Calculated properties

tetragonal PbTiO3 [P4mm], +2% biaxial strain in the (001) plane by GGA-PBEsol → V/N 12.6 Å³ per atom; vs measured: unstrained PbTiO3 (P4mm): volume 12.62 Å³/atom (298 K, diffraction)
niningerite (MgS), at a pressure of 10 GPa by PET-OMAD-S (machine-learned potential) → V/N 15.6 Å³ per atom; vs measured: MgS (Fm-3m) at ambient pressure: volume 17.61 Å³/atom (diffraction)
fcc Ir by r²SCAN → V/N 14.3 Å³ per atom; vs measured: volume 14.15 Å³/atom (diffraction)
tetragonal BaO2 [I4/mmm], +2.4% biaxial strain in the (001) plane by SevenNet-0 (machine-learned potential) → V/N 18.0 Å³ per atom; vs measured: unstrained BaO2 (I4/mmm): volume 16.33 Å³/atom (diffraction)
GeSi7 [P-43m, cubic] by PET-OMAD-S (machine-learned potential) → V/N 20.3 Å³ per atom
CoRuSi [F-43m, cubic] by vdW-DF-cx → V/N 13.7 Å³ per atom
AlInP2 [P3m1, trigonal] by GGA-PBE → V/N 23.5 Å³ per atom
beta-tin Si [I41/amd] by GFN1-xTB (tight binding) → V/N 16.8 Å³ per atom; vs measured: Si (Fd-3m): volume 20.02 Å³/atom (300 K, diffraction)
Sr2ZnN2 [I4/mmm], +0.75% biaxial strain in the (001) plane by GGA-PBEsol → V/N 18.8 Å³ per atom; vs measured: unstrained Sr2ZnN2 (I4/mmm): volume 19.24 Å³/atom (diffraction)
Mg3Sb2 [P-3m1, trigonal], at a pressure of 1 GPa by PET-MAD-S 1.6 (machine-learned potential) → V/N 25.5 Å³ per atom; vs measured: Mg3Sb2 (P-3m1) at ambient pressure: volume 26.18 Å³/atom (diffraction)
wurtzite BP, at a pressure of 3 GPa by LDA → V/N 11.2 Å³ per atom; vs measured: BP (F-43m) at ambient pressure: volume 11.77 Å³/atom (diffraction)
periclase (MgO), -2.4% (111) biaxial strain by WC → V/N 9.0 Å³ per atom; vs measured: unstrained MgO (Fm-3m): volume 9.34 Å³/atom (diffraction)
ZnTe [F-43m] by optB86b-vdW → V/N 28.8 Å³ per atom; vs measured: volume 28.22 Å³/atom (diffraction)
2H-CSi by GGA-PBEsol → V/N 10.4 Å³ per atom; vs measured: volume 10.34 Å³/atom (diffraction)
MoAu [Pm-3m] by GGA-PBE → V/N 17.0 Å³ per atom
NbRu2Ti [Fm-3m, cubic] by PET-OMAD-S (machine-learned potential) → V/N 14.8 Å³ per atom